{"formula": "AlSb (aluminium antimonide)", "case": "(1 1 0) surface plane, 19.5 Å film", "xc": "LDA", "ionization potential [eV]": 5.02, "experiment": "ionisation energy 5.22 eV ((110) face)"}
{"formula": "PtS2 (platinum disulphide)", "sg": "P-3m1, #164", "case": "sheet, 3 layers", "xc": "r2SCAN", "ionization potential [eV]": 5.62}
{"formula": "BaSeS3(0 0 1) surface", "sg": "P21/m, #11", "case": "13.6 Å film", "xc": "PBEsol", "ionization potential [eV]": 4.90}
{"formula": "RbF (rubidium fluoride)", "case": "(001) film, about 11 Å thick, with Ag for the outermost Rb", "xc": "PBEsol+D3(BJ)", "ionization potential [eV]": 6.26}